First-principles data

HSE predicts that CsLiF2 [C2/c] has a calculated minimum direct band gap of 8.57 eV.
r2SCAN+U+rVV10 gives triclinic K<sub>2</sub>Mn<sub>5</sub>Cl<sub>12</sub> [P-1] an enthalpy of formation of -1.76 eV per atom.
r²SCAN predicts that rhombohedral Fr<sub>2</sub>Cu<sub>3</sub>O<sub>4</sub> [R-3m] has a volume per atom of 19.9 Å^3/atom.
r2SCAN+U gives monoclinic Ba<sub>4</sub>Co<sub>2</sub>Sc<sub>2</sub>O<sub>11</sub> [Cm] a ρ of 5.38 g/cm3.
r2SCAN+U fit to orders, mean field predicts that FeScF6 [R-3] (transition: Néel) has a mean-field T_N from exchange constants fitted to magnetic orderings of 7 K.
r2SCAN+U gives rhombohedral ScMoO<sub>3</sub> [R3c] a largest altermagnetic splitting between spin-up and spin-down bands of 0.20 eV, an average altermagnetic spin splitting of 0.032 eV and an E(lowest non-altermagnetic order) − E(lowest altermagnetic order) of 10.7 meV per magnetic atom.
the Hubbard-I limit (on PBEsol, with multiplets scaled to measurement) gives A-type europia a CT energy (filled bands → 4f) of 3.4 eV and a rare-earth valence (Hubbard-I) of 3.
r²SCAN predicts that trigonal Yb<sub>3</sub>CdIn<sub>2</sub> [P-3m1] has a bulk modulus K of 46 GPa.
r²SCAN predicts that Ba4Cu3MnO12 [Im-3m] has a magnetic moment per atom of 0.00 Bohr magnetons per atom.
r2SCAN+rVV10 predicts that monoclinic Hg<sub>11</sub>Ga<sub>4</sub>P<sub>4</sub>Cl<sub>16</sub> [C2/m] has a volume per atom of 28.7 Å^3/atom. When Hg11Ga4P4Cl16 (C2/m) is measured, the volume is 29.07 Å³/atom (293 K, diffraction).
r2SCAN, on the structure from HSEsol predicts that defect chalcopyrite cadmium gallium selenide has an optical relative permittivity at the r²SCAN level of 6.60. As measured, it has an electronic permittivity of 6.2 (along c).
HSE predicts that monoclinic Ga<sub>2</sub>SnBr<sub>8</sub> [C2/m] has a calculated minimum direct band gap of 3.77 eV.
r2SCAN+U predicts that monoclinic CsNaFeO<sub>3</sub> [C2/c] has a magnetic moment per atom of 0.00 Bohr magnetons per atom.
PBEsol+DMFT at 600 K with a fixed double counting gives tetragonal FeBe<sub>3</sub> [P-4m2] (double counting: fixed, kelvin: 600) a magnetic-ion character at the poorer band edge in DMFT, set to 0 if gapless or if a wide band determines the gap of 0.0 %.
HSE gives monoclinic gadolinia an enthalpy of formation of -3.52 eV per atom. As measured, Gd2O3 (C2/m) has a formation enthalpy of -1819.6 kJ/mol (monoclinic, 298 K).
r²SCAN gives Cu2PO4 [I-42m] a G of 28 GPa and a Young's modulus of 75 GPa.
r2SCAN+rVV10 predicts that marcasite-type ruthenium ditelluride has a ρ of 8.62 g/cm3, an energy relative to competing phases of -413 meV per atom and a cohesive energy of the solid of 4.31 eV per atom. When RuTe2 (pyrite, Pa-3) is measured, the density is 9.066 g/cm³.
r²SCAN predicts that cubic MnCo [Pm-3m] has a G of 119 GPa and a Young's modulus of 300 GPa.
GGA-PBEsol gives RbLuF4 [P21/m] a calculated band gap of 6.70 eV.
r2SCAN+rVV10 predicts that triclinic ZnCrO<sub>3</sub> [P-1] has a volume per atom of 9.8 Å^3/atom.
r²SCAN predicts that cubic AcRuO<sub>3</sub> [Pm-3m] has a volume per atom of 12.9 Å^3/atom.
r2SCAN+rVV10 gives trigonal BeNi<sub>2</sub>O<sub>5</sub> [P3m1] a G of 58 GPa and a Young's modulus of 146 GPa.
r2SCAN+D4 gives hexagonal lanthanum(III) hydroxide an enthalpy of formation of -2.12 eV per atom. When it is measured, the formation enthalpy is -1410 kJ/mol, or -2.0877 eV/atom (298.15 K).
GGA-PBE gives orthorhombic BaFeO<sub>2</sub>F [C222<sub>1</sub>] an enthalpy of formation of -2.41 eV per atom.
HSE predicts that Pb(BF4)F [P-421m] has a calculated minimum direct band gap of 6.64 eV.
r²SCAN predicts that orthorhombic NiRhPtGe [Fmmm] has a ρ of 13.29 g/cm3, an energy relative to competing phases of 55 meV per atom, a cohesive energy of the solid of 5.25 eV per atom and a total density of states (TDOS) at E<sub>F</sub> of 0.47 per eV per atom.
GGA-PBE gives orthorhombic Tb<sub>2</sub>PdSi<sub>3</sub> [Fmmm] a ρ of 7.15 g/cm3, an energy relative to competing phases of -76 meV per atom and a total density of states (TDOS) at E<sub>F</sub> of 0.46 per eV per atom.
r²SCAN gives monoclinic Na<sub>3</sub>CaNi<sub>4</sub>O<sub>8</sub> [C2/m] a volume per atom of 10.1 Å^3/atom.
r2SCAN+rVV10 gives tetragonal calcium perchlorate (Ca(ClO<sub>4</sub>)<sub>2</sub>) [I-4m2] a ρ of 2.72 g/cm3 and a cohesive energy of the solid of 3.24 eV per atom. Experiment gives Ca(ClO4)2 (Pbca) a density of 2.65 g/cm³ (298 K).
r2SCAN+rVV10 predicts that tetragonal Ba<sub>2</sub>InBr<sub>5</sub> [I4/mcm] has a ρ of 4.83 g/cm3, an energy relative to competing phases of 72 meV per atom and a cohesive energy of the solid of 3.84 eV per atom.
GGA-PBEsol gives A15 V3Ga [Pm-3n] (remark: the magnetic order is undecided) a magnetic moment per atom of 0.07 Bohr magnetons per atom.
r²SCAN predicts that tetragonal NiV<sub>2</sub>N<sub>2</sub> [I4/mmm] (spin polarisation off) has an enthalpy of formation of -0.89 eV per atom.